Simulation summary

| Crystal | Space group | Case | Method | Remark | Theoretical band gap [eV] | experimental value |
|---|---|---|---|---|---|---|
| Ru2CaBaO6 | Imm2 | lattice parameters set to BaSrRu2O6 values | DFT-HSE06 | - | 0.00 | - |
| LiHNb2O6 | R3 | 1.5 GPa | WC | - | 2.82 | - |
| Ti2NbTaSi4 | Pmmm | +0.8% biaxial strain in the (010) plane | WC | - | 0.00 | - |
| scandium niobate (ScNbO4) | Cmmm | - | DFT-PBE | - | 2.13 | ScNbO4 (monoclinic wolframite-type, P2/c): band gap = 4.8 eV (powder, UV-vis diffuse reflectance) |
| delafossite AgScO2 | - | - | DFT-r2SCAN | - | 2.52 | optical gap = 3.8 eV (powder, diffuse reflectance) |
| AlIn2N3 | Cmc2_1 | under biaxial strain of +3% in the (001) plane | HSE06@PBE | - | 1.33 | - |
| VAsBr | - | sheet | HSEsol | - | 0.00 | - |
| rutile GeO2 | P42/mnm | - | DFT-HSE06 | - | 3.08 | band gap = 4.6 eV (rutile, single crystal, spectroscopic ellipsometry) |
| cubic perovskite strontium titanate | - | +2.4% [111] uniaxial strain, lateral dimensions fixed | DFT-PBEsol | - | 1.71 | unstrained SrTiO3 (Pm-3m): band gap = 3.2 eV (powder, photoelectrochemical photocurrent spectrum) |
| vanadium pentoxide (V2O5) | - | sheet | DFT-PBE | - | 1.58 | - |
| Al3GaO6 | R-3 | - | DFT-PBE | - | 4.64 | Al3GaO6 (alloy, R-3c): band gap = 7.88 eV (film, XPS energy-loss onset) |
| Ga3P2Sb | I-4m2 | lattice parameters set to Ga3As2Sb values | DFT-PBEsol | doubtful: the gap is so narrow that the bands may be crossed or inverted | 0.08 | Ga3P2Sb (alloy, F-43m): band gap = 1.7 eV (film, spectroscopic ellipsometry) |
| HfSiO4 | P-3m1 | - | PBE0 | - | 6.00 | HfSiO4 (amorphous): band gap = 6.0 eV |
| WTiZrSi6 | P2 | under biaxial strain of -0.75% in the (001) plane | LAK | - | 0.00 | - |
| B11 CuTi | - | [100] axis strained uniaxially by -1.6% | AM05 | - | 0.00 | - |
| Sn3SiO8 | R-3 | - | TPSS | - | 1.10 | - |